Simulation summary

With hybrid DFT (HSE06), we obtain for Li2VF6 (Pnma) a computed VBM–CBM gap of 3.4 eV. With DFT (r2SCAN), we obtain for bismuth oxide (Bi₂O₃) (P4₂/n) a computed VBM–CBM gap of 1.9 eV. Experiment gives Bi2O3 (α) a band gap of 2.85 eV (indirect). Calculations on Ac₄Mg₇Ge₆ (C2/m) with DFT (r2SCAN) yield a computed VBM–CBM gap of 0.0 eV. Calculations on magnesium thioaluminate (MgAl₂S₄) (P4₁22) with r²SCAN+rVV10 yield a computed VBM–CBM gap of 2.9 eV. As measured, MgAl2S4 (Pnma) has a band gap of 4.33 eV (single crystal, 13 K, optical absorption). Calculations on YBi2ScO8 (P2/c) with hybrid DFT (HSE06) yield a computed VBM–CBM gap of 2.4 eV. Calculations on MgAl2O4 (P213) with hybrid DFT (HSE06) yield a computed VBM–CBM gap of 6.8 eV. Calculations on Bi₇As₉O₂₄ (P1) with DFT (r2SCAN) yield a computed VBM–CBM gap of 3.1 eV. With hybrid DFT (HSE06), we obtain for CaYAlTiO₆ (Pc) a computed VBM–CBM gap of 5.0 eV.